YbCd4O(BO3)3 (Cm): theory against experiment

Volume. Calculations give 11.77 Å³/atom with r²SCAN. In the lab it is 11.80 Å³/atom (293 K, diffraction).